Crystal & Space group & Case & Theory & Remark & Result & experiment \\
\hline
orthorhombic ordered Hg$_{0.5}$Cd$_{0.5}$Se$_{0.25}$Te$_{0.75}$ & No. 47 & - & DFT (PBEsol) & doubtful & DOS within ~0.2 eV of E$_F$ 0.431 states/eV per atom & - \\
orthorhombic titanium monosilicide & No. 65 & +2% uniaxial strain along [010], other dimensions held & DFT (PBEsol) & - & DOS within ~0.2 eV of E$_F$ 0.591 states/eV per atom; energy relative to the unstrained structure 3.008 meV per atom; applied uniaxial stress (σ > 0 for tension) 3.082 GPa & - \\
AgPd3Zn4 & R-3m & at 6 GPa & DFT (PBEsol) & - & DOS within ~0.2 eV of E$_F$ 0.362 states/eV per atom & - \\
Pb2TiBiO6 & Fm-3m & at 4 GPa & DFT (r2SCAN) & - & DOS within ~0.2 eV of E$_F$ 0.191 states/eV per atom & - \\
monoclinic ScNbNi$_2$ & No. 6 & -1.2% uniaxial strain along [100] & DFT (PBEsol) & - & DOS within ~0.2 eV of E$_F$ 0.729 states/eV per atom; average electron speed at the Fermi level 2.110 10⁵ m/s; energy relative to the unstrained structure 0.854 meV per atom; applied uniaxial stress (σ > 0 for tension) -1.142 GPa & - \\
tetragonal Ni$_7$Au & No. 123 & - & DFT (PBE) & - & DOS within ~0.2 eV of E$_F$ 1.739 states/eV per atom; spin polarisation in the vicinity of the Fermi level -79.97 %; largest atomic spin magnetic moment 0.686 μ_B & - \\
CeB3C3 & R3m & -1.5% biaxial strain in the (0001) plane & DFT (PBEsol) & doubtful & DOS within ~0.2 eV of E$_F$ 0.497 states/eV per atom & - \\
monoclinic CoPd$_2$Ni & No. 8 & - & LDA (VWN) & - & DOS within ~0.2 eV of E$_F$ 1.168 states/eV per atom; average electron speed at the Fermi level 2.674 10⁵ m/s; spin polarisation in the vicinity of the Fermi level -72.46 %; largest atomic spin magnetic moment 1.913 μ_B & - \\
orthorhombic Pb$_2$TiNbO$_6$ & No. 25 & - & rev-vdW-DF2 & - & DOS within ~0.2 eV of E$_F$ 0.255 states/eV per atom & - \\
cubic In$_6$NBr$_3$ & No. 225 & on the lattice of Li6NBr3 & PBE+D4 & - & DOS within ~0.2 eV of E$_F$ 0.543 states/eV per atom & - \\
anti-rutile dititanium nitride & - & -2.4% biaxial strain in the (001) plane, other dimensions held & DFT (PBE) & - & DOS within ~0.2 eV of E$_F$ 0.483 states/eV per atom; energy relative to the unstrained structure 25.16 meV per atom; mean in-plane stress σ$_∥$ (positive = tensile) -13.44 GPa & - \\
MgRh2Al & Fm-3m & - & DFT (PBE) & - & DOS within ~0.2 eV of E$_F$ 0.292 states/eV per atom; average electron speed at the Fermi level 7.983 10⁵ m/s & - \\
tetragonal WPdGe & No. 129 & - & DFT-LDA & - & DOS within ~0.2 eV of E$_F$ 0.620 states/eV per atom & - \\
rhombohedral NbSiC$_2$ & No. 160 & - & r2SCAN+rVV10 & - & DOS within ~0.2 eV of E$_F$ 0.442 states/eV per atom; average electron speed at the Fermi level 3.436 10⁵ m/s & - \\
monoclinic SbGaSe$_2$Te & No. 12 & +3% biaxial strain in the (100) plane & DFT-LDA & doubtful & DOS within ~0.2 eV of E$_F$ 0.276 states/eV per atom & - \\
TaNb3N4 & Pmm2 & -3% biaxial strain in the (001) plane & DFT (r2SCAN) & - & DOS within ~0.2 eV of E$_F$ 0.167 states/eV per atom & - \\
orthorhombic ordered Ta$_{0.5}$Nb$_{0.5}$P & No. 25 & - & DFT-LDA & - & DOS within ~0.2 eV of E$_F$ 0.197 states/eV per atom & - \\
TiReS2Te2 & P-6m2 & on the lattice of TaReS2Te2 & r2SCAN+D3(BJ) & - & DOS within ~0.2 eV of E$_F$ 0.822 states/eV per atom & - \\
CrB-type ZrAl & - & - & DFT-LDA & - & DOS within ~0.2 eV of E$_F$ 0.727 states/eV per atom; average electron speed at the Fermi level 3.806 10⁵ m/s & - \\
tetragonal Cs$_2$AuTlI$_6$ & No. 123 & - & DFT (PBE) & - & DOS within ~0.2 eV of E$_F$ 0.333 states/eV per atom & - \\
trigonal RuCoNiAl$_6$ & No. 156 & - & DFT (PBE) & - & DOS within ~0.2 eV of E$_F$ 0.524 states/eV per atom & - \\
trigonal Co$_2$Au$_3$In$_3$ & No. 156 & +3% uniaxial strain along [0001] & r2SCAN+rVV10 & - & DOS within ~0.2 eV of E$_F$ 0.497 states/eV per atom; spin polarisation in the vicinity of the Fermi level -22.89 %; largest atomic spin magnetic moment 2.044 μ_B & - \\
RuCoPtAl3 & P4mm & - & DFT (r2SCAN) & - & DOS within ~0.2 eV of E$_F$ 0.291 states/eV per atom; spin polarisation in the vicinity of the Fermi level 4.22 %; largest atomic spin magnetic moment 0.711 μ_B & - \\
rhombohedral HfWCSi & No. 160 & +2% uniaxial strain along [1-100] & WC & - & DOS within ~0.2 eV of E$_F$ 0.339 states/eV per atom; average electron speed at the Fermi level 3.833 10⁵ m/s & - \\
CuMgS2 & P-4m2 & - & DFT-LDA & - & DOS within ~0.2 eV of E$_F$ 0.678 states/eV per atom; average electron speed at the Fermi level 2.970 10⁵ m/s; VRH shear modulus G 8.57 GPa; Young's modulus (Voigt–Reuss–Hill average) 24.76 GPa; stiffness matrix element C11 92.42 GPa; stiffness matrix element C12 54.01 GPa & - \\
hexagonal CoPd & No. 187 & - & DFT-LDA & - & DOS within ~0.2 eV of E$_F$ 1.069 states/eV per atom; average electron speed at the Fermi level 3.264 10⁵ m/s; spin polarisation in the vicinity of the Fermi level -73.59 %; largest atomic spin magnetic moment 1.830 μ_B & Co0.5Pd0.5 (alloy, Fm-3m): ordered moment = 1.97 μB (for Co, magnetic diffuse neutron scattering) \\
orthorhombic ordered Ta$_{0.25}$Nb$_{0.75}$P & No. 25 & -1.2% biaxial strain in the (010) plane & SCAN & doubtful: the k-mesh, or the interpolation on it, may be too coarse & DOS within ~0.2 eV of E$_F$ 0.105 states/eV per atom & - \\
trigonal InAuPdSn & No. 156 & on the lattice of InAuNiSn & DFT (r2SCAN) & - & DOS within ~0.2 eV of E$_F$ 0.391 states/eV per atom; average electron speed at the Fermi level 9.883 10⁵ m/s & - \\
cubic perovskite NdCoO3 & Pm-3m & - & DFT-LDA & - & DOS within ~0.2 eV of E$_F$ 2.728 states/eV per atom; spin polarisation in the vicinity of the Fermi level 56.57 %; largest atomic spin magnetic moment 2.991 μ_B & - \\
cubic LuIn$_3$ & No. 221 & - & DFT (PBEsol) & - & DOS within ~0.2 eV of E$_F$ 0.417 states/eV per atom & - \\
Cd3SeTe2 & C222 & - & DFT (PBE) & - & DOS within ~0.2 eV of E$_F$ 0.009 states/eV per atom & - \\
tetragonal Cu$_2$ZnSnO$_4$ & No. 99 & at 4 GPa & DFT (r2SCAN) & - & DOS within ~0.2 eV of E$_F$ 0.254 states/eV per atom & - \\